| Compound | Space group | System | Method | Volume [Å³/atom] | experiment |
|---|---|---|---|---|---|
| Hg2SSe | P3m1 | - | GGA-PBEsol | 27.3 | - |
| ordered Hf₀.₅Zr₀.₅N | #123 | - | vdW-DF | 12.3 | - |
| A15 Mo₃Ge | #223 | - | GGA-PBE | 15.2 | - |
| Pb1 S5 Sn4 | #139 | under uniaxial strain of -2% in the [110] direction | DFT-LDA | 23.4 | - |
| wurtzite silicon carbide | - | (0001) plane strained biaxially by +1% | GGA-PBE | 10.7 | unstrained SiC (P63mc): volume = 10.34 Å³/atom (diffraction) |
| ordered GaP₀.₅As₀.₅ | #216 | - | GGA-PBEsol | 21.3 | - |
| Ba1 Ca1 Cr2 O6 | #123 | ferromagnetically ordered | GGA-PBEsol | 11.1 | - |
| Na1 S3 Ta1 | #161 | - | r²SCAN | 21.3 | - |